{"formula": "zinc-blende cadmium selenide", "xc": "Stillinger-Weber (force field)", "longitudinal wave velocity of the polycrystalline aggregate [km/s]": 4.072, "transverse elastic wave velocity in the polycrystal [km/s]": 2.333, "Debye temperature from elastic wave velocities [K]": 255.1, "measured": "CdSe (P63mc): longitudinal speed of sound 3.68 km/s (polycrystal, 295 K, ultrasonic pulse-echo), transverse speed of sound 1.622 km/s (polycrystal, 295 K, ultrasonic pulse-echo), Debye temperature 181 K"}
{"formula": "TaMn4Au", "sg": "F-43m", "xc": "r2SCAN", "remark": "doubtful", "longitudinal wave velocity of the polycrystalline aggregate [km/s]": 4.621, "transverse elastic wave velocity in the polycrystal [km/s]": 2.744, "Debye temperature from elastic wave velocities [K]": 364.5}
{"formula": "SrSnS2", "sg": "R-3m", "xc": "PBEsol", "longitudinal wave velocity of the polycrystalline aggregate [km/s]": 4.729, "transverse elastic wave velocity in the polycrystal [km/s]": 2.652, "Debye temperature from elastic wave velocities [K]": 298.3}
{"formula": "MgTaCo2", "sg": "Fm-3m", "case": "on the lattice of MgTaRu2", "xc": "MACE-MPA-0 (machine-learned potential)", "longitudinal wave velocity of the polycrystalline aggregate [km/s]": 4.483, "transverse elastic wave velocity in the polycrystal [km/s]": 2.518, "Debye temperature from elastic wave velocities [K]": 334.8}
{"formula": "HfFe5", "sg": "F-43m", "xc": "PBEsol", "longitudinal wave velocity of the polycrystalline aggregate [km/s]": 5.514, "transverse elastic wave velocity in the polycrystal [km/s]": 2.975, "Debye temperature from elastic wave velocities [K]": 426.4}
{"formula": "LiTmNiSn", "sg": "F-43m", "xc": "PET-OMat-S (machine-learned potential)", "longitudinal wave velocity of the polycrystalline aggregate [km/s]": 4.367, "transverse elastic wave velocity in the polycrystal [km/s]": 2.616, "Debye temperature from elastic wave velocities [K]": 334.7}
{"formula": "Lu4P3Bi", "sg": "Pm-3m", "xc": "r2SCAN", "longitudinal wave velocity of the polycrystalline aggregate [km/s]": 4.226, "transverse elastic wave velocity in the polycrystal [km/s]": 2.567, "Debye temperature from elastic wave velocities [K]": 295.3}
{"formula": "rock-salt zinc sulfide", "xc": "MACE-MPA-0 (machine-learned potential)", "longitudinal wave velocity of the polycrystalline aggregate [km/s]": 5.461, "transverse elastic wave velocity in the polycrystal [km/s]": 3.072, "Debye temperature from elastic wave velocities [K]": 399.7, "measured": "ZnS (sphalerite, F-43m): longitudinal speed of sound 5.38 km/s (isotropic polycrystal average), transverse speed of sound 2.56 km/s (mean value for mineral); ZnS (zincblende, F-43m): Debye temperature 339 K (calorimetric, low-temperature limit)"}
{"formula": "Mg3Y4Fe2", "sg": "P2/m", "xc": "r2SCAN", "longitudinal wave velocity of the polycrystalline aggregate [km/s]": 4.372, "transverse elastic wave velocity in the polycrystal [km/s]": 2.437, "Debye temperature from elastic wave velocities [K]": 277.1}
{"formula": "Y3SiN", "sg": "Pm-3m", "xc": "PET-OMat-S (machine-learned potential)", "longitudinal wave velocity of the polycrystalline aggregate [km/s]": 5.830, "transverse elastic wave velocity in the polycrystal [km/s]": 3.404, "Debye temperature from elastic wave velocities [K]": 409.6}
{"formula": "Ir7Ga", "sg": "Fm-3m", "xc": "SevenNet-0 (machine-learned potential)", "longitudinal wave velocity of the polycrystalline aggregate [km/s]": 4.362, "transverse elastic wave velocity in the polycrystal [km/s]": 1.768, "Debye temperature from elastic wave velocities [K]": 243.9}
{"formula": "TiMo3", "sg": "Fm-3m", "xc": "PET-OMat-S (machine-learned potential)", "longitudinal wave velocity of the polycrystalline aggregate [km/s]": 5.719, "transverse elastic wave velocity in the polycrystal [km/s]": 2.537, "Debye temperature from elastic wave velocities [K]": 340.3}
{"formula": "Hf6InBi", "sg": "Pm-3", "xc": "PET-MAD-S 1.6 (machine-learned potential)", "longitudinal wave velocity of the polycrystalline aggregate [km/s]": 3.495, "transverse elastic wave velocity in the polycrystal [km/s]": 1.831, "Debye temperature from elastic wave velocities [K]": 217.5}
{"formula": "MnGa2", "sg": "P4/mmm", "xc": "PBEsol", "longitudinal wave velocity of the polycrystalline aggregate [km/s]": 5.471, "transverse elastic wave velocity in the polycrystal [km/s]": 3.218, "Debye temperature from elastic wave velocities [K]": 427.4}
{"formula": "LiVIrAl", "sg": "F-43m", "xc": "PET-OMat-S+D3(BJ) (machine-learned potential)", "longitudinal wave velocity of the polycrystalline aggregate [km/s]": 5.811, "transverse elastic wave velocity in the polycrystal [km/s]": 3.238, "Debye temperature from elastic wave velocities [K]": 458.1}
{"formula": "Ca3Ni7SiGe", "sg": "R-3m", "case": "R-3m order with 100% unlike pairs", "xc": "PBEsol", "longitudinal wave velocity of the polycrystalline aggregate [km/s]": 5.529, "transverse elastic wave velocity in the polycrystal [km/s]": 3.026, "Debye temperature from elastic wave velocities [K]": 411.5}
{"formula": "Ba2UCrO6", "sg": "Fm-3m", "xc": "PET-OMat-S (machine-learned potential)", "longitudinal wave velocity of the polycrystalline aggregate [km/s]": 5.584, "transverse elastic wave velocity in the polycrystal [km/s]": 3.178, "Debye temperature from elastic wave velocities [K]": 427.4}
{"formula": "Fe2In", "sg": "P-3m1", "case": "on the lattice of Fe2Al", "xc": "PBEsol", "longitudinal wave velocity of the polycrystalline aggregate [km/s]": 6.381, "transverse elastic wave velocity in the polycrystal [km/s]": 2.868, "Debye temperature from elastic wave velocities [K]": 423.2}
{"formula": "V2WFe", "sg": "Fm-3m", "xc": "MACE-MPA-0 (machine-learned potential)", "longitudinal wave velocity of the polycrystalline aggregate [km/s]": 6.005, "transverse elastic wave velocity in the polycrystal [km/s]": 2.843, "Debye temperature from elastic wave velocities [K]": 401.0}
{"formula": "Cs2PbHgCl6", "sg": "Fm-3m", "xc": "PET-MAD-S 1.6+D3(BJ) (machine-learned potential)", "longitudinal wave velocity of the polycrystalline aggregate [km/s]": 3.079, "transverse elastic wave velocity in the polycrystal [km/s]": 1.498, "Debye temperature from elastic wave velocities [K]": 157.0}
{"formula": "Ca8Rh", "sg": "Fm-3m", "xc": "PET-OMat-S (machine-learned potential)", "longitudinal wave velocity of the polycrystalline aggregate [km/s]": 3.834, "transverse elastic wave velocity in the polycrystal [km/s]": 2.054, "Debye temperature from elastic wave velocities [K]": 202.1}
{"formula": "Sc4As3N", "sg": "Pm-3m", "xc": "PET-OMat-S (machine-learned potential)", "longitudinal wave velocity of the polycrystalline aggregate [km/s]": 6.013, "transverse elastic wave velocity in the polycrystal [km/s]": 3.564, "Debye temperature from elastic wave velocities [K]": 443.4}
{"formula": "Hf3Sn", "sg": "Pm-3n", "case": "on the lattice of Nb3Sn", "xc": "PET-MAD-S 1.6 (machine-learned potential)", "longitudinal wave velocity of the polycrystalline aggregate [km/s]": 4.213, "transverse elastic wave velocity in the polycrystal [km/s]": 2.100, "Debye temperature from elastic wave velocities [K]": 263.9}
{"formula": "MnNbZn4", "sg": "F-43m", "xc": "PET-OMat-S (machine-learned potential)", "longitudinal wave velocity of the polycrystalline aggregate [km/s]": 4.832, "transverse elastic wave velocity in the polycrystal [km/s]": 2.803, "Debye temperature from elastic wave velocities [K]": 378.1}